Simulation summary

| Crystal | Space group | Theory | Remark | Volume [Å³ per atom] | experiment |
|---|---|---|---|---|---|
| sigma-Ta2Al | P42/mnm | PET-MAD (a learned potential that was trained on r2SCAN), at its own relaxed structure and not DFT's | - | 16.9 | - |
| clausthalite (lead(II) selenide) | - | B3LYP | - | 31.2 | volume 28.71 Å³/atom (diffraction) |
| SrHfO₃ (strontium hafnate) | Pnma, No. 62 | r²SCAN | - | 13.6 | - |
| permingeatite (Cu₃SbSe₄) | - | BLYP | - | 25.1 | volume 22.59 Å³/atom (diffraction) |
| CaB₆ (calcium hexaboride) | Pm3̄m, No. 221 | B3LYP | - | 10.2 | volume 10.17 Å³/atom (diffraction) |
| CoGa₃ intermetallic | P4₂/mnm, No. 136 | r2SCANh | - | 15.1 | volume 15.33 Å³/atom (diffraction) |
| Ag2WO4 | Pnn2 | PBE0 | - | 14.3 | - |
| C14 ScFe₂ | - | RPBE | - | 14.6 | ScFe2 (Fd-3m): volume 14.53 Å³/atom (diffraction) |
| delta-yttrium dihydride | - | r²SCAN | - | 11.7 | volume 12.02 Å³/atom (diffraction) |
| Ga₂SnGeS₆ | Fdd2, No. 43 | OFR2 | - | 23.7 | volume 23.79 Å³/atom (298 K, diffraction) |
| ErBiW2O9 | Pnma | RPBE | - | 14.5 | volume 13.79 Å³/atom (293 K, diffraction) |
| strontium bismuth oxide SrBi₂O₆ | P3̄1m, No. 162 | SCAN | - | 15.9 | volume 15.77 Å³/atom (diffraction) |
| pyrite-type nickel disulfide | Pa3̄, No. 205 | r2SCAN+rVV10 | - | 15.2 | volume 15.32 Å³/atom (295 K, diffraction) |
| CaAlSiN₃ (CASN) | Cc, No. 9 | r2SCAN+D3 | - | 11.6 | - |
| orthorhombic germanium(IV) sulfide | - | AM05 | it relaxed far from the starting structure | 29.0 | volume 24.82 Å³/atom (diffraction) |
| tetragonal scheelite BVO | - | vdW-DF3-opt2 | - | 12.8 | BiVO4 (Pbcn): volume 13.51 Å³/atom (diffraction) |
| La₄FeSb₂Se₁₀ | Pbcm, No. 57 | revPBE+D3 | D3 may have made this false | 24.4 | volume 25.19 Å³/atom (293 K, diffraction) |
| CuH | P63mc | r2SCAN, at 300 K with vibrations | - | 8.2 | volume 8.36 Å³/atom (diffraction) |
| cementite-type Pd₃Si | - | HSEsol | - | 14.1 | - |
| NaB₃O₅ (sodium triborate) | P2₁/c, No. 14 | GGA-PBE | - | 11.6 | volume 11.12 Å³/atom (diffraction) |
| cubic silicon hexaboride | - | r2SCAN0 | - | 9.9 | volume 10.06 Å³/atom (diffraction) |
| Mo | Im-3m | LAK | - | 16.3 | volume 15.59 Å³/atom (diffraction) |
| Ni₃Si (trinickel silicide) | Pm3̄m, No. 221 | HSE | - | 10.4 | - |
| lanthanum sulfide La₃S₄ | I4̄3d, No. 220 | SCAN | - | 23.9 | volume 23.52 Å³/atom (diffraction) |